Calculations on SnSi₂O₆ in C222, No. 21 (+4.5% biaxial strain in the (001) plane) with HSE06@PBE yield a calculated band-gap energy of 5.0 eV.
With r²SCAN, we obtain for Ga₄Br₇ in R3̄m, No. 166 (+0.75% biaxial strain in the (0001) plane) a volume per atom of 32 Å3/atom.
With GGA-PBE, we obtain for CoNiGeSi in P2₁, No. 4 (-1% biaxial strain in the (100) plane) a length of lattice vector a of 4.613 Å, a b-axis lattice constant of 4.543 Å, a lattice constant c of 4.539 Å, a theoretical density of 7.625 g/cm3, an average nearest-neighbor distance of 2.356 Å and a shortest Ge–neighbor distance in the first coordination shell of 2.413 Å.
With RPBE, we obtain for HfZr₃O₈ in Pmm2, No. 25 (-1.6% uniaxial strain along [010]) a calculated lowest direct band-gap energy E_dir of 4.205 eV.
With GGA-PBE, we obtain for Sc₂AlGaO₆ in Cm, No. 8 a volume per atom of 11 Å3/atom.
Calculations on ZrMoGeSi₃ in Amm2, No. 38 (-0.75% uniaxial strain along [100]) with GGA-PBEsol yield a largest Mo–ligand distance in the first coordination shell of 2.749 Å and an avg. transverse strain εT of 0.123 %.
Calculations on W₃MoSe₄Te₃S in Pm, No. 6 with PBE+D3(BJ) yield a length of lattice vector a of 5.758 Å, a b-axis lattice constant of 3.340 Å, a lattice constant c of 13.15 Å, a theoretical density of 9.052 g/cm3, an average nearest-neighbor distance of 2.548 Å and a ∠(a, c) of the conventional cell of 90.32 deg.
With SevenNet-0 (machine-learned potential), we obtain for MgSe in P6₃mc, No. 186 a formation energy of -1.3 eV/atom. Measurements on MgSe (NaCl type (B1), Fm-3m) find a formation enthalpy of -272 kJ/mol (298 K).
With GGA-PBE, we obtain for Ca₂Hg₃Ge in R3̄m, No. 166 (+3% uniaxial strain along [11-20]) a volume per atom of 25 Å3/atom.
Calculations on NaFeN in P6₃mc, No. 186 (+0.5% biaxial strain in the (10-10) plane) with GGA-PBE yield a lattice constant c of 9.922 Å, a theoretical density of 3.959 g/cm3, an average nearest-neighbor distance of 2.066 Å, a shortest Fe–neighbor distance in the first coordination shell of 1.797 Å, a largest Fe–ligand distance in the first coordination shell of 1.800 Å and a strain along the (101̄0) plane normal of -0.345 %.
With PBE+D3(BJ), we obtain for CaF₂ in Fm3̄m, No. 225 (-1.5% uniaxial strain along [110]) a minimum optical phonon frequency ω_min at the Γ point (imaginary modes negative) of 239.4 cm⁻¹.
Calculations on Co₂AlSi₂ in P3̄m1, No. 164 (+1.12% shear strain between [11-20] and [0001]) with GGA-PBE yield an average DOS within approximately ±0.2 eV of the Fermi level of 0.304 states/eV per atom, an energy difference ΔE with respect to the unstrained lattice of 0.345 meV per atom and a shear stress of 0.832 GPa.
Calculations on SnSi4Ge11 in Pm with MACE-MPA-0 (machine-learned potential) yield a volume per atom of 23 Å3/atom.
With GGA-PBE, we obtain for Sr₂WO₅ in Pnma, No. 62 (+2% biaxial strain in the (001) plane) an energy difference ΔE with respect to the unstrained lattice of 4.236 meV per atom and an average of the two in-plane principal stresses (tension taken as positive) of 2.253 GPa.
With r²SCAN+D3(BJ), we obtain for ZrI₄ in P2/c, No. 13 (remark: doubtful) an effective mass of electrons of 1.77 m_e.
With PBEsol+D3(BJ), we obtain for InN (+3% uniaxial strain along [0001]) (remark: without LO-TO splitting) a highest-frequency Γ mode without LO–TO splitting of 571 cm⁻¹. Experimentally, InN (F-43m) has a highest zone-centre phonon of 457 cm⁻¹ (film, Raman scattering).